DFT results

formula  symmetry  system  theory  remark  atomic volume [Å3/atom]  experiment
rhombohedral Sc4NiPt2Pd  No. 166  -  r2SCAN meta-GGA  -  17.3  -
tetragonal ZrTiZnGa  No. 119  -  r2SCAN meta-GGA  -  16.9  -
monoclinic Ga3In3P2Sb4  No. 8  (001) biaxial strain, ε = -1.5%  GGA-PBEsol  -  27.7  -
Ba2Au5Sb2P  P-4m2  -  GGA-PBEsol  -  24.8  -
In4Pb  P-3m1  -  MACE-MPA-0 (machine-learned potential)  -  28.5  -
V2SnO6  P-31m  spins alternating (0001) planes  r2SCAN meta-GGA  -  10.4  -
trigonal Cu5Pt7  No. 156  -  PET-OMat-S (machine-learned potential)  -  14.3  -
Ta2VSiC4  P3m1  -  PET-OMAD-S (machine-learned potential)  -  12.4  -
hexagonal InB2N3  No. 187  -  r2SCAN+rVV10  -  11.5  -
cubic Mg7Sn  No. 225  (001) biaxial strain, ε = +1%  GGA-PBEsol  -  22.7  -
Ag15P4S16Cl3  I-43d  -3% biaxial strain in the (110) plane  GGA-PBEsol  doubtful: the cells may differ in a second way, such as a distortion that only some of them made, so their differences needn't come from the stated change  20.3  unstrained Ag15P4S16Cl3 (I-43d): volume = 21.49 Å³/atom (diffraction)
fergusonite GdNbO4  -  -1% strain applied along the [010] axis  GGA-PBEsol  -  12.4  -